DFT results

Compound; Space group; Case; Theory; Remark; Result; experimental value
BaCe(CO3)2F; R-3m; -; r2SCAN+rVV10; the magnetic order is undecided; magnetic moment per atom 0.1 μ_B/atom; -
Ag12Zn12In11NbSe36; Cm; -; r2SCAN+rVV10; -; formation energy -0.6 eV per atom; -
InO; I4/mmm, #139; -; derived from HSE06, and from the study of doping limits (r2SCAN, against HSE06's band edges); -; width of the Fermi-level window between the doping limits 2.44 eV; -
AgZnAl2; R-3m; -; r2SCAN; -; "density 5.91 g/cm3; energy above the lowest-energy combination of other phases 28 meV atom⁻¹; cohesive energy (E_coh) 2.88 eV per atom; DOS at E_F 0.26 per eV per atom"; -
chalcopyrite MgGeP2; -; Fe_Ge center; r2SCAN, against HSE06's band edges; -; "donor transition level below the conduction band minimum 1.73 eV; acceptor level above the VBM 0.68 eV; distance of the deepest charge transition level from the closer band edge 0.68 eV; defect PL peak position 1.26 eV; classical capture barrier 2.36 eV"; -
γ-TiAl (101) surface; P4/mmm, #123; -; r2SCAN+rVV10; -; surface energy γ 2.0 J/m²; -
Ti3NbAl2C2; P3m1, #156; -; r2SCAN; -; K_0 157 GPa; -
Cu4S3I; Pmn2_1, #31; -; r2SCAN+rVV10; -; K_0 78 GPa; -
Ba2ZrSnO6; Fm-3m, #225; -; HSE06; -; "calculated direct band gap 5.99 eV; calculated energy gap including spin-orbit interaction 5.94 eV; density 6.72 g/cm3; energy above the lowest-energy combination of other phases -10 meV atom⁻¹"; BaZr0.5Sn0.5O3 (alloy, Pm-3m): band gap 4.2 eV (UV-vis diffuse reflectance at room temperature)
Cu4GaAl3(SO4)8; C2/m; -; r2SCANh; -; magnetic moment per atom 0.0 μ_B/atom; -
Y2I3; C2/m, #12; -; vdW-DF3-opt2; -; "density 5.21 g/cm3; energy above the lowest-energy combination of other phases 33 meV atom⁻¹"; -
Ti3WC4; R-3m; (01-18) surface; RPBE; on (01−18), O next to Ti, H to C and Ti; "activation barrier E_a for dissociating gaseous H2O on the surface, calculated with the RPBE functional 0.18 eV; RPBE energy barrier for H2O dissociation from the molecularly adsorbed state 0.48 eV; H2O dissociation TS energy (RPBE) 0.175 eV"; -
YB; R-3m, #166; -; r2SCAN; -; K_0 82 GPa; -
Sr16GaRh7Ta8O48; I4/m, #87; -; r2SCANh; -; calculated energy gap 2.6 eV; -
CaAg2Se2; P-3m1, #164; -; r2SCAN; -; "elastic shear modulus 24 GPa; elastic modulus (E) 63 GPa"; -
Li12Ag6In (0001) surface; R-3, #148; -; r2SCAN; -; E_vac − E_F 3.5 eV; -
Ag16Ge7O20(CO4); P1, #1; (1-13)-oriented surface; r2SCAN; may be polar; surface energy γ 0.6 J/m²; -
RuGa3; P4_2/mnm, #136; -; the study of doping limits (r2SCAN, against HSE06's band edges); -; "upper limit of the Fermi level under n-type doping, measured down from the CBM -0.58 eV; E_pin(p-type) − E_VBM -0.50 eV"; -
HgZn2Se3; Imm2; -; r2SCAN; -; "hydrogenic donor ionization energy E_D 6.2 meV; effective donor Bohr radius a_D 86.8 angstrom; effective static dielectric constant seen by a point charge 13.4"; -
P2S3; P2_1/c, #14; -; r2SCAN+rVV10; -; K_0 20 GPa; -
NbRe (001) surface; Cmmm, #65; -; PBEsol; -; surface energy γ 3.2 J/m²; -
YAg8; I4/mmm; -; r2SCAN; -; calculated energy gap 0.0 eV; -
Y2InS; P6_3/mmc, #194; -; r2SCAN; -; V/N 25 Å³ per atom; -
Y3Ni2Al9; Immm, #71; -; r2SCAN; -; V/N 18 Å³ per atom; -